Calculated properties

α-CoI2 by HSEsol (remark: in its own antiferromagnetic order) -> magnetic moment 0.00 μ_B/atom
Cu3CdTi4O12 (Im-3) by HSE06+D3 (remark: in its own antiferromagnetic order) -> magnetic moment 0.00 μ_B/atom
full-Heusler Ru2VGe by BEEF-vdW -> magnetic moment 0.25 μ_B/atom
D03-ordered Fe3Al by revPBE -> magnetic moment 1.53 μ_B/atom [experiment: saturation moment per atom 1.3 μB]
LuFe2O4 (R-3m) by B3LYP (remark: in its own antiferromagnetic order) -> magnetic moment 0.00 μ_B/atom [experiment: net moment 0.414 μB/atom (a saturated moment, from the magnetisation)]
9R-BaRuO3 (No. 166) by MS2 -> magnetic moment 0.13 μ_B/atom [experiment: BaRuO3 (3C cubic perovskite, Pm-3m): saturation moment per atom 0.16 μB]
Cr5B3 (I4/mcm) by LDA -> magnetic moment 0.00 μ_B/atom
ZrAu2 (No. 139) by rev-vdW-DF2 -> magnetic moment 0.00 μ_B/atom